{"compound": "GeO6Si2", "space_group": "C222", "method": "DFT (PBEsol)", "E_f [eV atom⁻¹]": -2.4}
{"compound": "WMoO6", "space_group": "Imma", "method": "r2SCAN meta-GGA", "lattice constant a [Å]": 7.487, "b-axis lattice constant [Å]": 7.487, "c-axis lattice parameter [Å]": 8.039, "calculated density [g/cm^3]": 5.539, "mean nearest-neighbor separation [Å]": 1.812, "average distance from Mo to its 5 nearest neighbors [Å]": 1.859}
{"compound": "SnSiGe2O8", "space_group": "P-1", "method": "rigid-ion Morse (force field)", "G_VRH [GPa]": 143.9, "Young's modulus (Voigt–Reuss–Hill average) [GPa]": 366.5, "highest Γ-point phonon frequency of the simulation cell [cm^-1]": 957.0, "mixing enthalpy with respect to P21/c SnGeO4 and P21/c SiGeO4 [meV per atom]": 21.79, "Poisson's ratio (Voigt–Reuss–Hill average)": 0.274, "longitudinal sound velocity vl (polycrystalline) [km s⁻¹]": 8.791}
{"compound": "Bi2OS2", "space_group": "P4/nmm", "system": "two-dimensional crystal, 1 layer thick", "method": "PET-OMAD-S+D3(BJ) (machine-learned potential)", "cleavage energy Ecl [J/m2]": 0.9}
{"compound": "Mo2W(010) surface", "space_group": "Fmmm", "system": "film thickness 8.9 Å", "method": "r2SCAN meta-GGA", "DOS near EF (about ±0.2 eV) [states/eV per atom]": 0.840}
{"compound": "cubic double perovskite Ba2NaO6Os", "method": "r2SCAN meta-GGA", "largest single-site spin moment (m_max) [Bohr magnetons]": 0.451}
{"compound": "paraelectric antimony sulphoiodide", "system": "neutral v_S defect, periodic cell with 24 atoms", "method": "r2SCAN+D3(BJ)", "average outward relaxation of the first-neighbor shell around the defect [Å]": -0.130, "largest displacement of a host atom [Å]": 0.484}
{"compound": "GeN2OSi", "space_group": "Cm", "method": "DFT (PBEsol)", "volume [A^3/atom]": 13}
{"compound": "YLuTa2O8", "space_group": "P2", "method": "r2SCAN meta-GGA", "orientationally averaged effective hole mass (harmonic average) [m_0]": 3.347}
{"compound": "CdSe3Zn2(10-10) surface", "space_group": "P63mc", "system": "film thickness 10.6 Å", "method": "DFT (PBE)", "remark": "doubtful: it includes the strain energy of another functional's geometry", "E_surf [J/m2]": 0.3}
{"compound": "rock-salt InSe", "space_group": "Fm-3m", "system": "(110) surface, 6.3 Å film", "method": "r2SCAN meta-GGA", "work function [eV]": 4.7, "measured": "InSe (R3m): work function 4.5 eV ((001) face, XPS secondary-electron cutoff)"}
{"compound": "ordered W0.5Mo0.5Te0.25S0.75Se", "space_group": "Pm", "method": "r2SCAN+D3(BJ)", "E_f [eV atom⁻¹]": -0.7}
{"compound": "zirconium nitride bromide (ZrNBr)", "space_group": "Pmmn", "method": "DFT-LDA", "orientationally averaged effective hole mass (harmonic average) [m_0]": 0.671}
{"compound": "N6Nb2TaV3", "space_group": "Amm2", "method": "DFT (PBE)", "remark": "doubtful: it includes the strain energy of another functional's geometry", "E_f [eV atom⁻¹]": -1.0}
{"compound": "O4SiW", "space_group": "Cmmm", "method": "DFT (PBEsol)", "E_f [eV atom⁻¹]": -2.3}
{"compound": "rock-salt ScN", "space_group": "Fm-3m", "system": "(110) surface, 6.4 Å film", "method": "DFT (PBE)", "mean nearest-neighbor separation [Å]": 2.077, "z_max − z_min of the slab's atomic positions [Å]": 4.530, "shortest interatomic distance d_min [Å]": 2.075}
{"compound": "hexagonal dinickel phosphide", "system": "neutral v_Ni defect (4-fold site), in the nickel-rich limit, using a cell of 27 atoms", "method": "DFT (PBE)", "remark": "doubtful: it includes the strain energy of another functional's geometry", "defect formation enthalpy ΔHf [eV]": 0.6}
{"compound": "Al3Pd2", "space_group": "C2/m", "system": "neutral v_Al defect (11-fold site), biaxially strained by -1.5% in the (11-20) plane, supercell of 30 atoms, aluminum-rich", "method": "DFT (PBEsol)", "remark": "doubtful", "defect formation enthalpy ΔHf [eV]": 2.5}
{"compound": "paraelectric caesium dihydrogen phosphate", "method": "HSE06@PBE", "computed width of the largest electronic gap close to EF [eV]": 6.831, "computed energy of the lowest unoccupied state relative to the highest occupied state [eV]": 6.831}
{"compound": "2H-SiC", "space_group": "P63mc", "system": "(10-10) surface, 8.0 Å film, hydrogen-capped", "method": "PBE+D3", "ionization energy [eV]": 5.0}
{"compound": "Ag3Mg(100) surface", "space_group": "I4/mmm", "system": "film thickness 8.1 Å", "method": "DFT (PBE)", "work function [eV]": 4.1}
{"compound": "O4TiW", "space_group": "I-4m2", "method": "DFT (PBEsol)", "remark": "without LO-TO splitting", "highest Γ-point phonon frequency [cm^-1]": 641}
{"compound": "copper zinc silicon selenide (Cu2ZnSiSe4)", "space_group": "I-4", "system": "neutral Zn_Si defect, 32-atom cell, μi = μi(pure element)", "method": "DFT-LDA", "remark": "doubtful: it includes the strain energy of another functional's geometry", "defect formation enthalpy ΔHf [eV]": 0.6}
{"compound": "Ru2Pt2NiAl5", "space_group": "P4mm", "method": "DFT (PBE)", "C33 [GPa]": 311.3, "C44 [GPa]": 92.39}
{"compound": "CdMg2O4Zn", "space_group": "Pmm2", "system": "B-for-Zn substitution, on 1 of 4 sublattice sites", "method": "r2SCAN meta-GGA", "remark": "doubtful", "net spin magnetic moment per cell [Bohr magnetons]": 0.406, "largest single-site spin moment (m_max) [Bohr magnetons]": 0.023}
{"compound": "CrPtTe2(10-10) surface", "space_group": "P-3m1", "system": "film thickness 10.9 Å", "method": "DFT (PBE)", "remark": "doubtful: it includes the strain energy of another functional's geometry", "E_surf [J/m2]": 0.2}
{"compound": "Hg3S4Se2Zn3", "space_group": "P3m1", "system": "Br_Se defect (next to 4 Hg), sublattice concentration 1/6", "method": "DFT (PBE)", "remark": "doubtful: it includes the strain energy of another functional's geometry", "substitutional energy [eV]": 0.0}
{"compound": "Pb2SSe", "space_group": "P3m1", "system": "(11-20) surface, 10.1 Å film", "method": "HSE06 hybrid DFT", "E_vac − E_CBM [eV]": 2.7}
{"compound": "Al2Pt3Zn3", "space_group": "Pm", "system": "neutral v_Pt defect (site 2 of 3), 32-atom cell, μi = μi(pure element)", "method": "PET-MAD-S 1.6 (machine-learned potential)", "defect formation enthalpy ΔHf [eV]": 1.7}
{"compound": "AlB2-type lutetium diboride", "space_group": "P6/mmm", "method": "r2SCAN meta-GGA", "lattice constant a [Å]": 3.236, "c-axis lattice parameter [Å]": 3.700, "calculated density [g/cm^3]": 9.728, "mean nearest-neighbor separation [Å]": 2.122, "shortest interatomic distance d_min [Å]": 1.868, "measured": "a = 3.246, c = 3.704 Å (hexagonal), density 9.656 g/cm³ (X-ray density)"}
{"compound": "ordered InSe0.5S0.5", "space_group": "P3m1", "system": "two-dimensional crystal, 3 monolayers", "method": "PBE+D3(BJ)", "remark": "doubtful", "ionization energy [eV]": 6.0}
{"compound": "HfS2Se2Sn", "space_group": "Pm", "system": "two-dimensional crystal, 1 layer thick", "method": "PBE+D3(BJ)", "E_f [eV atom⁻¹]": -0.8}